Simulation summary

| Compound | Space group | Theory | Average volume per atom [Å³/atom] | observed |
|---|---|---|---|---|
| Mg2Pd2CuZn5 | P4/mbm | r2SCAN | 15.6 | - |
| Zn4RhBa2 | I4/mmm | r2SCAN | 28.6 | - |
| RuNiNaF6 | C2/m | r²SCAN+U | 15.7 | - |
| Pd8MgP2 | C2/m | r2SCAN | 15.0 | - |
| AuSr6As2N | P21/c | r²SCAN+rVV10 | 30.1 | - |
| IrNi2V | I-4m2 | r2SCAN | 12.0 | - |
| Y6As2TeSe3 | C2/m | r²SCAN+rVV10 | 24.8 | - |
| PtGe2 | Pnnm | r2SCAN | 17.7 | volume = 17.39 Å³/atom (diffraction) |